Task: estimate the PBEsol result for CdPbSc$_4$ (space group P$\bar{6}$m2) (+2% uniaxial strain along [1-100]).
Answer: calculated band gap 0.0 eV

Task: estimate the PBE+D4 result for 15R-CSi (space group R3m).
Answer: energy of formation -0.3 eV/atom
In experiments on CSi (R3m), the formation enthalpy is -65.6 kJ/mol (15R, 298 K).

Task: estimate the r²SCAN+D3(BJ) result for YScAl2O6 (space group P21/c) (remark: doubtful: it includes the strain energy of another functional's geometry).
Answer: energy of formation -3.4 eV/atom

Q: What does mBJ give for B-V2O5 (space group C2/c)?
A: The hole mass (harmonic mean over directions) is 2.109 m_e.

Task: estimate the PBE result for LuO$_8$ScTa$_2$ (space group Cm) (-2% uniaxial strain along [100]) (remark: doubtful).
Answer: hole mass (harmonic mean over directions) 7.465 m_e

Q: What does rev-vdW-DF2 give for C$_5$Ge$_2$Si$_5$ (space group P3m1) (at 0.5 GPa)?
A: The volume is 12 Å³/atom.

Q: What does PBE+D3(BJ) give for MoSSe (space group P3m1) (+3% biaxial strain in the (0001) plane)?
A: The energy relative to the unstrained cell is 23.49 meV/atom and the mean in-plane stress, positive in tension is 6.716 GPa.

Q: What does MACE-MPA-0 (machine-learned potential) give for Ge$_3$Pd$_4$Si (space group I4mm) (-2.4% uniaxial strain along [100])?
A: The energy relative to the unstrained cell is 4.029 meV/atom and the uniaxial stress, positive in tension is -3.518 GPa.

Q: What does r²SCAN+D3(BJ) give for Ga$_2$InP$_3$ (space group I$\bar{4}$m2)?
A: The mean electron mass is 0.15 m_e.

Q: What does PBE give for tetragonal WSi2 (space group I4/mmm) (-1.2% uniaxial strain along [001]) (remark: without LO-TO splitting)?
A: The top optical phonon is 453 cm-1.
In experiments on WSi2 (I4/mmm), the highest zone-centre phonon is 450 cm⁻¹ (film, Raman scattering).

Task: estimate the r2SCAN result for Pt5PdGe2Si (space group Amm2) (at 6 GPa).
Answer: volume 15 Å³/atom

Task: estimate the BLYP result for MgZnW2O6 (space group R3).
Answer: density of states within about 0.2 eV of the Fermi level 0.590 states/eV per atom